intermetallic Ag3Cu2 (space group I4/mmm) by DFT-PBEsol → lowest optical phonon at the zone centre (negative if imaginary) 81.78 cm⁻¹
niobium iron arsenide Nb6FeAs2 (space group P-62m) by optB88-vdW → density of states within about 0.2 eV of the Fermi level 0.767 states/eV per atom
intermetallic Hf2Pd3Ag (space group P4mm), (110) surface, 7.3 Å thin film by r2SCAN+SOC → work function 4.26 eV
YRu2CP (space group Cmcm), (100) surface, 3.7 Å film by optB88-vdW → work function 4.47 eV
PrNiGe2 (space group Cmcm) by optPBE-vdW → magnetic moment 0.54 μB/atom [experiment: saturation moment per atom = 0.6375 μB (along b, 5 K, SQUID magnetometry at 5 T along the easy b axis)]
Fe4RuCoAl6 (space group Cmmm) by PET-OMat-S (machine-learned potential) → formation energy -0.43 eV/atom
intermetallic Y2LuSc3Pd6 (space group Immm) by DFT-PBEsol → density 8.236 g/cm³, mean distance to the nearest neighbour 2.877 Å, lattice constant a 4.750 Å, lattice constant b 6.701 Å, lattice constant c 14.27 Å, mean distance from Y to its 8 nearest neighbours 2.925 Å
intermetallic Ag3CuCo2Sn2 (space group R-3m), neutral Sn-site vacancy, 32-site supercell by HISS (remark: doubtful) → net spin moment of the cell 15.73 μB
intermetallic CaMg5Cu2 (space group Immm), (010) surface, 4.1 Å thin film by DFT-PBEsol → work function 3.24 eV
elpasolite-type K2LiFeF6 (space group Fm-3m), neutral Li-on-Fe antisite, 40-atom cell by LDA+U → net spin moment of the cell 13 μB, largest spin moment on one atom 3.876 μB
AlB2 (space group P6/mmm), Zn substituting for Al, 1 in 8 by DFT (r2SCAN) → density of states within about 0.4 eV of the Fermi level 0.118 states/eV per atom
intermetallic PrCd2, film, in (10-10) orientation,, approx. thickness 9 Å, Pb instead of the outermost Cd by hybrid DFT (HSE06) → work function 4.03 eV
ordered Cd0.5Hg0.5S0.5Se0.5 (space group Pmn2_1), (100) surface, 10.6 Å thin film by TPSS (remark: doubtful: it includes the strain energy of another functional's geometry) → surface energy 0.16 J/m2
intermetallic La3Pt2CuIn3 (space group P-62m) by DFT-PBEsol (remark: without LO-TO splitting) → highest zone-center phonon 171 cm-1
Mg8In3 (space group C2/m), (110) surface, 8.1 Å film by DFT (LDA) → work function 3.10 eV
ScCuSeS (space group Cm) by DFT (r2SCAN) → bulk modulus 83 GPa